Simulation summary

Pb2HfGeO8 (Cmmm) was studied in PBEsol, where its conduction-band effective mass equals 0.17 m_0.
Within PBEsol, SnPdBaSi2 (I4mm) is found to have a bulk modulus of 80 GPa.
Within PBEsol, SbGaF6 (R-3) is found to have a lowest optical phonon frequency at Γ (imaginary shown as negative) of 94.24 1/cm, a one-third of the trace of the high-frequency dielectric tensor of 2.804, a mean long-wavelength refractive index of 1.675 and a birefringence Δn (n_e − n_o) of 0.019.
Within r2SCAN, Al8NiCu3 (Pm-3m) (remark: doubtful) is found to have an electronic density of states near the Fermi level (within about 0.4 eV) of 0.270 states/eV per atom.
LaPt2Al2 (I4/mmm) was studied in r2SCAN, where its room-temperature resistivity equals 22 μΩ cm.
Cu2Ba3O5 (Immm) was studied in HSE06, where its mean atomic volume equals 16 Å³ per atom.
Within r2SCAN, ordered Si0.5Ge0.5O2 (P1) ((100) in-plane biaxial strain of -0.5%) is found to have a mean atomic volume of 13 Å³ per atom.
SnInRhBa (R3m) was studied in PET-OMat-S (machine-learned potential), where its G_Hill equals 18.71 GPa, its aggregate Young's modulus Y (VRH) equals 50.03 GPa, its elastic stiffness coefficient c11 equals 87.04 GPa, its elastic stiffness coefficient c12 equals 53.12 GPa, its elastic stiffness coefficient c13 equals 34.01 GPa and its elastic stiffness coefficient c33 equals 61.02 GPa.
Pt4SnSi3S4 (P1) was studied in r2SCAN, where its static dielectric constant ε_0 equals 19.
Ti3WN4 (Cmm2) was studied in r2SCAN (remark: doubtful), where its EPC constant λ equals 0.316 and its electron mean free path (EMFP) at 300 K equals 4.949 nm.
In the lab, PtFe3 (Pm-3m) shows a volume of 14.49 Å³/atom (diffraction). L12-ordered PtFe3 was studied in AM05, where its mean atomic volume equals 12 Å³ per atom.
When PdGe (Pnma) is measured, the volume is 15.75 Å³/atom (diffraction). Within PET-MAD-S 1.6 (machine-learned potential), MnP-type PdGe (Pnma) is found to have a mean atomic volume of 16 Å³ per atom.
SnCdLi2S3Se (Cm) was studied in GW (G0W0@HSE06), where its calculated band gap E_g equals 3.4 eV.
Li3H3I2ClBr3 (Cm) was studied in PBEsol, where its mean atomic volume equals 24 Å³ per atom.
Al4InSb3As2 (R3m) was studied in PBEsol, where its mean atomic volume equals 28 Å³ per atom.
VTi3C2 (R-3m) (at the lattice parameters of Ti3TaC2) was studied in N12, where its electronic density of states near the Fermi level (within about 0.4 eV) equals 0.750 states/eV per atom.